DFT results

* CsCl-type AuCs: r²SCAN mean atomic volume 39.0 Å3/atom; vs measured: volume = 38.71 Å³/atom (diffraction)
* B2CLuNi2 (I4/mmm, #139): rev-vdW-DF2 net magnetic moment μ 0.00 μB per atom
* CdCsDySe3 (Cmcm, #63): PBE+D3 (remark: 4f levels left out) calculated Eg^dir 2.13 eV; vs measured: band gap = 2.57 eV (single crystal, (010) face)
* δ3-MoN: revPBE+D3 local spin moment on Mo 0.00 μ_B
* tetragonal C2Gd: HSE06 ΔEf -0.18 eV per atom; vs measured: formation enthalpy = -25 kcal/mol (298 K)
* Mn3Sn (P6_3/mmc, #194): r2SCAN+D3 ΔEf -0.06 eV per atom
* CdCeCsSe3 (Cmcm, #63): vdW-DF3-opt2 calculated Eg^dir 0.17 eV; vs measured: band gap = 2.4 eV (orthorhombic)
* orthorhombic BeSiN2 (Pna21): revTPSS elastic stiffness c33 517 GPa, elastic stiffness c44 153 GPa, elastic stiffness c66 180 GPa
* orthorhombic BH4Li: SCAN ΔEf -0.39 eV per atom; vs measured: formation enthalpy = -190.8 kJ/mol, or -0.3296 eV/atom (298 K)
* ZrGeO4 (I41/a): optB88-vdW calculated Eg^dir 3.94 eV
* marcasite-type OsP2 (Pnnm, #58): r2SCAN0 calculated Eg^dir 2.70 eV
* tetragonal scheelite BiO4V (I4_1/a, #88): GGA-PBEsol ΔEf -2.01 eV per atom
* α-GeTe: r2SCANh calculated energy gap 0.84 eV; vs measured: optical gap = 0.8 eV (crystalline, approximate absorption edge, probably Burstein-shifted above the true gap)
* CrCs2O4 (Pnma, #62): vdW-DF3-opt2 calculated Eg^dir 3.12 eV
* rock-salt INa: HSEsol highest Γ-point phonon frequency including LO-TO splitting 174 cm-1, zone-center LO phonon frequency 174 cm-1; vs measured: zone-centre LO phonon = 176 cm⁻¹ (NaCl type)
* marcasite-type FeSe2 (Pnnm, #58): revPBE net magnetic moment μ 0.00 μB per atom
* rock-salt SSm, 4f electrons treated as valence: LDA local spin moment on Sm 5.54 μ_B
* xenotime O4PY: r2SCAN0 calculated energy gap 9.07 eV; vs measured: optical gap = 8.55 eV (powder, 7 K, exciton peak in VUV luminescence excitation spectrum)
* In3Lu5 (P6_3/mcm, #193): BLYP ΔEf -0.29 eV per atom
* chalcopyrite AgInTe2: HSE06+D3 ΔEf -0.30 eV per atom; vs measured: formation enthalpy = -115.1 kJ/mol (powder, 298 K, solid-state EMF at 420-489 K)
* cubic CdF2: GGA-PBEsol ΔEf -2.17 eV per atom; vs measured: formation enthalpy = -164.9 kcal/mol (298 K)
* MnPSe3 (R-3, #148): r2SCANh mean atomic volume 24.8 Å3/atom
* Be2C (Fm-3m, #225): SCAN isotropic shear modulus 247 GPa, isotropic Young's modulus 533 GPa, isotropic transverse contraction ratio 0.0783, elastic stiffness c11 612 GPa, elastic stiffness c12 10.2 GPa, elastic stiffness c13 10.2 GPa; vs measured: Young's modulus = 350 GPa, Poisson's ratio = 0.1 (ceramic, 298 K, hot pressed, 92% dense, 90-96% pure)
* gamma′-Ni3Al (Pm-3m): r²SCAN ΔEf -0.42 eV per atom; vs measured: formation enthalpy = -153.1 kJ/mol